When Li12HgCd5S12 in Cmm2 is calculated with r²SCAN+rVV10, the computed bandgap energy is 2.2 eV.
When Cs2BaSrI6 in P21/c is calculated with HSE, the computed bandgap energy is 5.1 eV.
When Ce3Pd2O8 in I4/mmm is calculated with HSE, the computed bandgap energy is 1.9 eV.
We ran HSE on Bi2Si3O9 in P63/m and found that its computed bandgap energy is 5.3 eV.
When Ca4ZnO5 in R-3m is calculated with DD-r²SCANH with spin-orbit coupling, the computed bandgap energy is 6.2 eV.
In experiments on LaGe2 (phase not stated), the band gap is 0 eV (a metal, no gap). When LaGe2 in Cmcm is calculated with r²SCAN, the computed bandgap energy is 0.0 eV.
As measured, ZrI2 (α (β-MoTe2 type), P21/m) has a band gap of 0.1 eV (approximate, electrical). When zirconium(II) iodide in P63/mmc is calculated with r²SCAN+rVV10, the computed bandgap energy is 0.6 eV.
When BiSc4IrSb4I30 in P1 is calculated with HSE, the computed bandgap energy is 2.6 eV.
When V3O4 in I41md is calculated with r²SCAN+U, the computed bandgap energy is 0.6 eV.
We ran HSE on francium oxide in P-3m1 and found that its computed bandgap energy is 1.6 eV.
When Sm2Ti3O9 in P-3c1 is calculated with HSE (remark: 4f levels left out), the computed bandgap energy is 3.9 eV.
When Tl3CdCl5 in C2/m is calculated with r²SCAN+rVV10, the computed bandgap energy is 2.8 eV.
We ran DD-r²SCANH on Sm2Zr2O5SeS in I4mm (remark: 4f levels left out) and found that its computed bandgap energy is 3.7 eV.
We ran HSE on B2ONF in Cmcm and found that its computed bandgap energy is 6.7 eV.
We ran HSE on FeGaAlSe4 in I-4 and found that its computed bandgap energy is 2.4 eV.
As measured, BaF2 (Fm-3m) has a band gap of 10.5 eV. We ran HSE on orthorhombic BaF2 in Pnma and found that its computed bandgap energy is 9.1 eV.
When titanium(II) sulfide in R3m is calculated with r²SCAN+rVV10, the computed bandgap energy is 0.0 eV.
We ran HSE on ZnB6N6 in Cm and found that its computed bandgap energy is 2.4 eV.
We ran r²SCAN+rVV10 on Ra2Ta2O7 in Cmcm and found that its computed bandgap energy is 3.3 eV.
We ran HSE on SnSi2O6 in C2/c and found that its computed bandgap energy is 5.0 eV.
We ran HSE on potassium tetrahydridozincate in Pnma and found that its computed bandgap energy is 5.3 eV.
When GdBi17Te17Se18S in P1 is calculated with HSE, the computed bandgap energy is 0.4 eV.
We ran HSE on In2Ga3AlAs6 in P21 and found that its computed bandgap energy is 1.3 eV.
In experiments on Bi2Se3 (R-3m), the band gap is 0.3 eV (quintuple-layer structure, ARPES). When rhombohedral bismuth triselenide in R-3m is calculated with HSE, the computed bandgap energy is 0.8 eV.
We ran r²SCAN on K3PtO4 in P2/c and found that its computed bandgap energy is 0.3 eV.
We ran HSE on MoSb3 in Cmce and found that its computed bandgap energy is 0.0 eV.
We ran HSE on Ac2TiO5 in P21/c and found that its computed bandgap energy is 5.0 eV.
We ran G0W0 with spin-orbit coupling on ZnAl2O4 spinel in Fd-3m and found that its computed bandgap energy is 7.2 eV.
When NdBeSiBN4 in P31c is calculated with TASK (remark: 4f levels left out), the computed bandgap energy is 3.1 eV.
When BiAs3O6 in P21 (start: r²SCAN) is calculated with GW (G0W0 from r²SCAN), the computed bandgap energy is 4.8 eV.
We ran r²SCAN on Sr21Eu2O24 in P2/m and found that its computed bandgap energy is 0.6 eV.
Measurements on UAl3 (Pm-3m) find a band gap of 0 eV (a metal, no gap). When AuCu3-type uranium trialuminide (spin polarisation off) is calculated with r²SCAN, the computed bandgap energy is 0.0 eV.